GaAl3P3Bi in #160
functional: HISS+SOC
volume: 22.6 Å³/atom

SbNS2Cl6 in #71, at 6 GPa
functional: HSE06+D3
volume: 21.0 Å³/atom
measured: SbNS2Cl6 (Immm) at ambient pressure: volume = 26.22 Å³/atom (diffraction)

Fe2PtPd in Pmmm
functional: PBEsol
volume: 13.3 Å³/atom

C22H16N2 in #14, at 0.5 GPa
functional: rVV10
volume: 9.5 Å³/atom
measured: C22H16N2 (P21/c) at ambient pressure: volume = 10.29 Å³/atom (120 K, diffraction)